How well do first-principles methods describe HoNiGa (Pnma)?

Volume: calculated: PBE 17.76 Å³/atom; r2SCAN 17.39 Å³/atom | lab: 17.76 Å³/atom (diffraction)